Calculated properties

| formula | space group | system | method | remark | top optical phonon [cm-1] | observed |
|---|---|---|---|---|---|---|
| monoclinic ordered Mg0.5Zn0.5WO4 | P2, No. 3 | - | PBEsol | without LO-TO splitting | 891 | - |
| orthorhombic Zn3SeTe2 | C222, No. 21 | - | PET-OMAD-S (machine-learned potential) | without LO-TO splitting | 212 | - |
| CaIr2Sn7 | I4/mmm | - | PBEsol | without LO-TO splitting | 184 | - |
| monoclinic C2H2N6O4 | P21/c, No. 14 | - | rVV10 | without LO-TO splitting | 3105 | - |
| rhombohedral COS | R3m, No. 160 | - | r2SCAN+D3(BJ) | without LO-TO splitting | 2055 | COS (R3m): highest zone-centre phonon = 2004 cm⁻¹ (film, 65 K, infrared transmission at normal incidence) |
| trigonal ordered SnZnSe0.5Te1.5 | P3m1, No. 156 | - | SevenNet-0+D3(BJ) (machine-learned potential) | without LO-TO splitting | 186 | - |
| orthorhombic SnZr3N | Cmcm, No. 63 | - | r²SCAN | without LO-TO splitting | 502 | - |
| BeMg2Te3 | Cmc21 | - | PBEsol | without LO-TO splitting | 450 | - |
| BeCu2I4 | I-42m | - | GFN1-xTB (tight binding) | without LO-TO splitting | 527 | - |
| monoclinic Al5CuNi2Co2 | P2/m, No. 10 | - | SevenNet-l3i5 (machine-learned potential) | without LO-TO splitting | 354 | - |
| α-Y2Si2O7 | P-1, No. 2 | uniaxial strain ∥ [001]: +0.5% | PBEsol | without LO-TO splitting | 1015 | - |
| rhombohedral ordered Mg0.5Hg0.5SnO3 | R3, No. 146 | - | MACE-MPA-0 (machine-learned potential) | without LO-TO splitting | 583 | - |